{"formula": "InGaAlAs3", "sg": "Cm", "case": "+1% uniaxial strain along [001], other dimensions held", "xc": "DFT-PBEsol", "average electron effective mass [m_0]": 0.03}
{"formula": "Mg3N2O8", "sg": "P21/c", "xc": "DFT-PBE", "average electron effective mass [m_0]": 0.51}
{"formula": "Pb2AsTaO6", "sg": "Amm2", "xc": "DFT-PBE", "average electron effective mass [m_0]": 0.42}
{"formula": "Mo2W2Se5Te3", "sg": "P3m1", "xc": "DFT (LDA)", "average electron effective mass [m_0]": 0.75}
{"formula": "Ta2O5", "sg": "Cmmm", "xc": "DFT-PBE", "remark": "doubtful", "average electron effective mass [m_0]": 0.40}
{"formula": "MoW3Te8", "sg": "Imm2", "case": "-1.5% uniaxial strain along [001]", "xc": "DFT (r2SCAN)", "remark": "doubtful", "average electron effective mass [m_0]": 0.44}
{"formula": "Zn2HgBeTe4", "sg": "C2", "case": "+0.8% (001) biaxial strain", "xc": "DFT-PBEsol", "average electron effective mass [m_0]": 0.08}
{"formula": "Hf2ZrS4Se2", "sg": "P3m1", "xc": "PBE+D3(BJ)", "average electron effective mass [m_0]": 0.51}
{"formula": "ordered AlTe0.5Se0.5", "sg": "P3m1", "xc": "r2SCAN+D3(BJ)", "average electron effective mass [m_0]": 0.65}
{"formula": "K2SeBr6", "sg": "Fm-3m", "xc": "DFT (LDA)", "average electron effective mass [m_0]": 0.26}
{"formula": "ordered Zn0.5Cd0.5Se", "sg": "P3m1", "xc": "DFT (LDA)", "average electron effective mass [m_0]": 0.06}
{"formula": "In3AlGa2P6", "sg": "P31m", "xc": "DFT-PBE", "average electron effective mass [m_0]": 0.11}
{"formula": "InCuS2", "sg": "P63/mmc", "xc": "PBEsol+U", "average electron effective mass [m_0]": 0.19, "observed": "InCuS2 (I-42d): electron mass = 0.16 m_e"}
{"formula": "ordered In0.25Sc0.75N", "sg": "Pmm2", "xc": "DFT-PBEsol", "average electron effective mass [m_0]": 0.78}
{"formula": "ZrPtS2Se2", "case": "sheet", "xc": "DFT-PBE", "average electron effective mass [m_0]": 0.48}
{"formula": "H4ScNF4", "sg": "I4/mcm", "case": "at 6 GPa", "xc": "GLLB-SC", "average electron effective mass [m_0]": 0.63}
{"formula": "ordered Mg0.5Zn0.5In2O4", "sg": "F-43m", "case": "under biaxial strain of -3% in the (001) plane, other dimensions fixed", "xc": "DFT-PBE", "average electron effective mass [m_0]": 0.22}
{"formula": "SnBaS2", "sg": "P21/c", "case": "+2% (010) biaxial strain", "xc": "DFT (LDA)", "average electron effective mass [m_0]": 0.37}
{"formula": "ordered Mo0.5W0.5Te2", "sg": "P-6m2", "xc": "rev-vdW-DF2", "average electron effective mass [m_0]": 0.46}
{"formula": "GeBi2Te4", "case": "freestanding sheet, ε_yy = +1.6%, other strain components zero, y in-plane and ⊥ shortest lattice vector", "xc": "DFT-PBE", "average electron effective mass [m_0]": 0.11}
{"formula": "cotunnite (PbCl2)", "sg": "Pnma", "case": "+4.5% biaxial strain in the (001) plane", "xc": "DFT-PBEsol", "remark": "doubtful", "average electron effective mass [m_0]": 1.00}
{"formula": "hexagonal Na3Sb", "sg": "P63/mmc", "case": "-0.75% (0001) biaxial strain", "xc": "DFT (r2SCAN)", "average electron effective mass [m_0]": 0.12}
{"formula": "β-CuCl", "case": "uniaxial strain ∥ [1-100]: +1.6%", "xc": "DFT-PBE", "average electron effective mass [m_0]": 0.22, "observed": "unstrained CuCl (F-43m): electron mass = 0.41 m_e"}
{"formula": "zinc-blende GaP", "case": "under biaxial strain of +2% in the (110) plane, other dimensions fixed", "xc": "revPBE", "average electron effective mass [m_0]": 0.20, "observed": "unstrained GaP (zincblende, F-43m): electron mass = 0.35 m_e"}